First-principles data

HSE06 gives Ti3Nb2Cr2 in C2/m a calculated bandgap of 0.00 eV.
PBEsol predicts that V$_{3}$B$_{2}$ in No. 127 ((001)-plane biaxial strain: -1.6%) has a volume per atom of 9.5 Å3/atom. As measured, unstrained V3B2 (P4/mbm) has a volume of 10.02 Å³/atom (diffraction).
PET-MAD-S 1.6 (machine-learned potential) predicts that ScPd$_{5}$Sb in No. 123 has a Voigt–Reuss–Hill shear modulus of 47.53 GPa, a VRH Young's modulus of 126.8 GPa, a C11 of 168.0 GPa, a C12 of 104.0 GPa, a C13 of 107.8 GPa and a C33 of 169.6 GPa.
PBEsol predicts that TiCo4Pt3 in I4/mmm (at 9 GPa) has a volume per atom of 12.2 Å3/atom.